Simulation summary

Compound; Symmetry; System; observed; Theory; Remark; Result
Cd2MgS2Se; P3m1, no. 156; -; -; PET-OMAD-S (machine-learned potential); -; incompressibility 55 GPa
TaNbCr4; F-43m, no. 216; -1% biaxial strain in the (001) plane; -; SevenNet-l3i5 (machine-learned potential); -; "E_strain 1.966 meV/atom; mean biaxial stress (tension positive) -2.274 GPa"
YSc2InN4; P4mm, no. 99; -; -; GW (G₀W₀@PBE); -; calculated E_gap 1.14 eV
magnesium metasilicate; C2/m, no. 12; +1.5% biaxial strain in the (100) plane; unstrained MgSiO3 (Pbca): volume = 10.42 Å³/atom (diffraction); rigid-ion Morse (force field); -; atomic volume 10.3 Å3/atom
CSi9; I-4, no. 82; -; -; r²SCAN; -; "unit-cell parameter a 8.221 Å; c-axis lattice parameter 5.223 Å; density 2.491 g/cm^3; mean NN distance 2.134 Å; shortest Si–neighbor distance in the first coordination shell 1.942 Å; maximum first-shell Si–neighbour separation r_max 2.361 Å"
Cs4Cr2S5; Cm; -; -; LDA; doubtful; electron effective mass 1.92 m0
NaCl-type barium telluride; -; +3.6% uniaxial strain along [001], other dimensions held; -; HSE; -; calculated E_gap 2.03 eV
SiWO5; I4mm; at 8 GPa; -; GGA-PBE; -; atomic volume 14.3 Å3/atom
2H-gold; -; +0.5% biaxial strain in the (11-20) plane; -; SevenNet-l3i5 (machine-learned potential); -; lowest Γ-point phonon frequency excluding acoustic modes (imaginary reported as negative) 27.10 cm⁻¹
BaPbTi2O6; Fm-3m, no. 225; -; -; GGA-PBE; -; atomic volume 12.8 Å3/atom
CdS; P63mc; -; CdS (sphalerite, F-43m): band gap = 2.42 eV (298 K); PBE0@PBE; -; calculated E_gap 2.77 eV
Hf2ZrS2Se4; Cm; -; -; r2SCAN+D3(BJ); -; E_form -1.67 eV atom⁻¹
Pb4GeSeTe4; R3m, no. 160; -0.8% biaxial strain in the (0001) plane; -; GGA-PBEsol; -; "hole effective mass (harmonic mean over directions) 0.189 m0; E_strain 0.914 meV/atom; mean biaxial stress (tension positive) -0.552 GPa"
Zn3InGaO6; R3m, no. 160; -; -; GGA-PBE; -; atomic volume 12.2 Å3/atom
gallium phosphide; Pa-3, no. 205; -; -; GGA-PBEsol; -; lowest Γ-point phonon frequency excluding acoustic modes (imaginary reported as negative) 84.58 cm⁻¹
perovskite cesium calcium fluoride; -; -; a = 4.522 Å (perovskite); GGA-PBEsol; -; "unit-cell parameter a 4.487 Å; density 4.229 g/cm^3; mean NN distance 2.429 Å; shortest Ca–neighbor distance in the first coordination shell 2.243 Å; maximum first-shell Ca–neighbour separation r_max 2.243 Å"
SiGeC14; Imm2, no. 44; +0.75% biaxial strain in the (100) plane; -; HSE06@PBE; -; calculated E_gap 2.37 eV
InGa2P3; R3, no. 146; -; -; GGA-PBEsol; -; electron effective mass 0.12 m0
Mo4SSe7; Pm, no. 6; -2.4% uniaxial strain along [100]; -; rev-vdW-DF2; doubtful; electron effective mass 0.61 m0
ReSeTe; -; sheet; -; LDA; doubtful; "mean NN distance 2.553 Å; thickness t measured between outermost atomic centres 3.189 Å; unit-cell parameter a 3.508 Å; mean Re-site bond distance (CN = 6) 2.580 Å"
MoSTe; R3m, no. 160; -; -; LDA; -; atomic volume 19.9 Å3/atom
ScAlN2; P4/mmm, no. 123; at 3 GPa; -; GGA-PBEsol; -; atomic volume 9.8 Å3/atom
K2La2Si3O10; I4/mmm, no. 139; -; -; GGA-PBEsol; without LO-TO splitting; top zone-centre optical mode 1023 cm⁻¹
Sc3In2N5; C2/m, no. 12; -; -; PET-OMAD-S (machine-learned potential); without LO-TO splitting; top zone-centre optical mode 579 cm⁻¹
Sb6TeSe5; P3m1, no. 156; -; -; optB88-vdW; -; E_form -0.20 eV atom⁻¹
half-Heusler TiNiSn; F-43m; +1.5% biaxial strain in the (001) plane; unstrained TiNiSn (F-43m): highest zone-centre phonon = 255 cm⁻¹ (Raman spectroscopy); rev-vdW-DF2; without LO-TO splitting; top zone-centre optical mode 240 cm⁻¹
tantalum disulfide; -; two-dimensional structure; -; GGA-PBEsol; -; work function Φ 5.98 eV
In2AsSb; P-4m2, no. 115; -1.5% biaxial strain in the (100) plane; -; PET-OMAD-S+D3(BJ) (machine-learned potential); -; atomic volume 29.8 Å3/atom
Cs2SnBr2I4; Imm2, no. 44; +0.8% uniaxial strain along [001]; Cs2SnBr2I4 (alloy, Fm-3m): optical gap = 1.4 eV (film, UV-vis-NIR absorption edge); PW91; -; calculated direct band gap 0.489 eV
SnCSi2O8; C2, no. 5; -; -; GGA-PBE; doubtful; hole effective mass (harmonic mean over directions) 3.637 m0
GaAlP2; P3m1, no. 156; -; -; r²SCAN; -; atomic volume 20.4 Å3/atom
CdZn3O4; P3m1, no. 156; -; -; MACE-MPA-0 (machine-learned potential); -; E_form -1.43 eV atom⁻¹